Simulation summary

VTiTa2C4 (P2/m), +1% biaxial strain in the (010) plane by PET-OMAD-S (machine-learned potential) -> average volume per atom 10 A^3/atom
Ge2SnSiO8 (Pm), +1% biaxial strain in the (001) plane by PET-OMat-S+D3(BJ) (machine-learned potential) -> average volume per atom 10 A^3/atom
Bi2OSBr2 (P-4m2) by r²SCAN+D4 -> average volume per atom 24 A^3/atom
AuYS2O8 (Amm2), at 10 GPa by PET-MAD-S 1.6 (machine-learned potential) -> average volume per atom 12 A^3/atom
MoW3Se4Te4 (Pmm2), +1.5% biaxial strain in the (010) plane by PET-OMat-S+D3(BJ) (machine-learned potential) -> average volume per atom 23 A^3/atom
ordered Na0.6Li0.4F (R-3m) by DFT (PBEsol) -> average volume per atom 11 A^3/atom
Co12MoNb3 (P4/mmm), +1% biaxial strain in the (001) plane by DFT (PBE) -> average volume per atom 12 A^3/atom
InGa3O6 (R3), -1.2% uniaxial strain along [0001] by DFT (PBE) -> average volume per atom 11 A^3/atom
zirconium silicate (P-4m2) by DFT (PBE) -> average volume per atom 10 A^3/atom; vs experiment: ZrSiO4 (I41/amd): volume = 10.93 Å³/atom (diffraction)
ordered BaSi1.5Ge0.5 (C222_1) by SevenNet-0 (machine-learned potential) -> average volume per atom 27 A^3/atom
Al2Ta (P6_222), at 8 GPa by MACE-MPA-0 (machine-learned potential) -> average volume per atom 16 A^3/atom
Co2LaCeSi2 (P4mm), +1% biaxial strain in the (001) plane by DFT (PBEsol) -> average volume per atom 18 A^3/atom
orthorhombic cesium lead bromide by PET-OMAD-S (machine-learned potential) -> average volume per atom 37 A^3/atom; vs experiment: volume = 39.83 Å³/atom (diffraction)
GeTiO4 (Cmmm) by DFT (PBE) -> average volume per atom 10 A^3/atom
TiMoN (Pmn2_1) by DFT (PBE) -> average volume per atom 12 A^3/atom
cubic lanthanum oxide by DFT (PBE) -> average volume per atom 19 A^3/atom; vs experiment: volume = 18.62 Å³/atom (diffraction)
NiFe4 (Fmmm) by PET-OMat-S (machine-learned potential) -> average volume per atom 11 A^3/atom
LiLa (Pm-3m) by r²SCAN+rVV10 -> average volume per atom 30 A^3/atom
InScNiO4 (I4mm) by MACE-MPA-0 (machine-learned potential) -> average volume per atom 12 A^3/atom
CuNi (I4_1/amd), +0.75% biaxial strain in the (001) plane by EAM (force field) -> average volume per atom 12 A^3/atom
AgNaS (Pnma), at 2 GPa by DFT-LDA -> average volume per atom 17 A^3/atom
LiSbO2 (R-3m) by PBE+D3(BJ) -> average volume per atom 13 A^3/atom
cubic strontium titanate (Pm-3m), +1% biaxial strain in the (001) plane by DFT (PBEsol) -> average volume per atom 12 A^3/atom; vs experiment: unstrained SrTiO3 (Pm-3m): volume = 11.91 Å³/atom (diffraction)
SnGe3C4 (R-3m) by r2SCAN meta-GGA -> average volume per atom 13 A^3/atom
BiAg3 (Pm-3m) by DFT (PBE) -> average volume per atom 21 A^3/atom
ZnCdO2 (P4/mmm), +3.6% biaxial strain in the (100) plane by DFT (PBEsol) -> average volume per atom 12 A^3/atom
NbHfCaKO6 (F-43m) by MACE-MPA-0 (machine-learned potential) -> average volume per atom 14 A^3/atom
ordered Hf0.25Ti0.75Si (Pm), +1% biaxial strain in the (001) plane by MACE-MPA-0 (machine-learned potential) -> average volume per atom 16 A^3/atom
SiGe (P3m1) by GFN1-xTB (tight binding) -> average volume per atom 23 A^3/atom
VTa2N3 (P-6m2) by PET-OMat-S (machine-learned potential) -> average volume per atom 10 A^3/atom
La2RuAlO6 (I4/m), +0.5% biaxial strain in the (001) plane by DFT (PBEsol) -> average volume per atom 12 A^3/atom
ordered InSb0.5As0.5 (P-4m2) by WC -> average volume per atom 32 A^3/atom